Computed values

With r²SCAN, we obtain for K2(NO3)(N3) (space group Amm2) a formation energy per atom of -0.6 eV/atom.
Calculations on LuNiCu4 (space group F-43m) with r²SCAN yield a V/N of 13 Å³/atom.
With HSE06, we obtain for InAsO4 (space group I-4) a calculated bandgap energy of 4.8 eV.
Calculations on BeCsPO₄ (space group Pnma, #62) with r²SCAN+rVV10 yield a V/N of 14 Å³/atom. In the lab, it shows a volume of 14.15 Å³/atom (diffraction).
With HSE06, we obtain for NaInSe2 (space group R-3m) a calculated bandgap energy of 1.8 eV.
With r²SCAN+rVV10, we obtain for Rb₂GeBr₄ (space group I4/mmm, #139) (remark: without LO-TO splitting) a highest-frequency Γ mode without LO–TO splitting of 130 cm-1.
Calculations on Mo₃B (space group Cmcm, #63) with PBEsol yield a V/N of 13 Å³/atom.
With r²SCAN, we obtain for HfNa₂Sb₂ (space group P3̄m1, #164) a V/N of 27 Å³/atom.